C10H12Br2CuN4O2 (P-1), at 2 GPa by HSE06+D3(BJ) -> V/N 9.6 Å^3/atom [measured: C10H12Br2CuN4O2 (P-1) at ambient pressure: volume 10.84 Å³/atom (123 K, diffraction)]
Mg2SiSe4 (P-3m1) by HSE06 -> V/N 23.3 Å^3/atom
PbCuHf (Pnma), -1% biaxial strain in the (100) plane by r2SCAN -> V/N 19.1 Å^3/atom
TiTe (P-6m2) by MACE-MPA-0 (machine-learned potential) -> V/N 21.1 Å^3/atom [measured: TiTe (P63/mmc): volume 20.34 Å³/atom (diffraction)]